Benchmark for Bi3Se4 (R-3m)

### Lattice constant c
| source | value | notes |
|---|---|---|
| r2SCAN+D3(BJ) | 37.76 Å | calculated |
| r2SCAN+rVV10 | 37.72 Å | calculated |
| PBE+D3(BJ) | 36.73 Å | calculated |
| measured | 41.1 Å | - |

### Formation energy
| source | value | notes |
|---|---|---|
| vdW-DF-cx | -0.313 eV/atom | calculated |
| r2SCAN+D3(BJ) | -0.339 eV/atom | calculated |
| r2SCAN+rVV10 | -0.342 eV/atom | calculated |
| optB88-vdW | -0.32 eV/atom | calculated |
| rVV10 | -0.315 eV/atom | calculated |
| PBE+D3 | -0.327 eV/atom | calculated |
| rev-vdW-DF2 | -0.314 eV/atom | calculated |
| DFT-LDA | -0.3 eV/atom | calculated |
| vdW-DF3-opt2 | -0.311 eV/atom | calculated |
| r2SCAN meta-GGA | -0.331 eV/atom | calculated |
| PBE+D3(BJ) | -0.327 eV/atom | calculated |
| r2SCAN+D4 | -0.341 eV/atom | calculated |
| optB86b-vdW | -0.315 eV/atom | calculated |
| measured | -204.5 kJ/mol, or -0.3028 eV/atom | formation enthalpy, powder, 298 K, EMF of concentration cells |

### Lattice constant a
| source | value | notes |
|---|---|---|
| PBE+D3(BJ) | 4.324 Å | calculated |
| r2SCAN+D3(BJ) | 4.321 Å | calculated |
| r2SCAN+rVV10 | 4.325 Å | calculated |
| measured | 4.22 Å | diffraction |
| measured | 4.29 Å | - |
| measured | 4.23 Å | rhombohedral, related to tetradymite, hexagonal axes, electron diffraction |

### Volume
| source | value | notes |
|---|---|---|
| DFT-LDA | 27.43 Å³/atom | calculated |
| r2SCAN meta-GGA | 30.2 Å³/atom | calculated |
| GFN1-xTB (tight binding) | 25.82 Å³/atom | calculated |
| optB88-vdW | 29.74 Å³/atom | calculated |
| optB86b-vdW | 28.98 Å³/atom | calculated |
| r2SCAN+D3(BJ) | 29.08 Å³/atom | calculated |
| vdW-DF-cx | 28.33 Å³/atom | calculated |
| rev-vdW-DF2 | 29.12 Å³/atom | calculated |
| r2SCAN+rVV10 | 29.08 Å³/atom | calculated |
| r2SCAN+D4 | 29.36 Å³/atom | calculated |
| PBE+D3(BJ) | 28.31 Å³/atom | calculated |
| PBE+D3 | 29.25 Å³/atom | calculated |
| vdW-DF3-opt2 | 28.87 Å³/atom | calculated |
| rVV10 | 30.24 Å³/atom | calculated |
| measured | 29.67 Å³/atom | diffraction |